Calculated properties

NH4Cl phase III by BLYP => heat of formation -0.50 eV per atom; vs experiment: NH4Cl (β): formation enthalpy -315.39 kJ/mol (298 K)
Ba2HgS5 in Pnma, on the r2SCAN+rVV10 structure by an optimally tuned hybrid with spin-orbit coupling => computed smallest valence-to-conduction band separation at the same k-point 3.37 eV
CsCl-type LaAg in Pm-3m by r2SCAN+D4 => B0 57 GPa; vs experiment: bulk modulus 48.9 GPa (270 K, from measured elastic constants)
zinc blende BP in F-43m by vdW-DF2 => lattice constant a 4.607 Å; vs experiment: a = 4.538 Å (zincblende, 298 K)
rutile MnF2 by rev-vdW-DF2 => B0 90 GPa; vs experiment: bulk modulus 86 GPa
orthorhombic CsPbBr3 by optB86b-vdW, Reuss's bound, as under hydrostatic pressure (remark: it relaxed far from the starting structure) => B0 16 GPa; vs experiment: bulk modulus 17.5 GPa (orthorhombic perovskite, 300 K, high-pressure synchrotron powder XRD)
Bi2MnTe4 in R-3m by revPBE+D3 (remark: D3 may have made this false; the highest polar mode's) => zone-center TO phonon frequency 156 1/cm
Pb4Ga4GeS12 in P-42_1c, at the r2SCAN geometry by r2SCAN0 => computed smallest valence-to-conduction band separation at the same k-point 4.13 eV; vs experiment: band gap 2.35 eV (optical spectrum)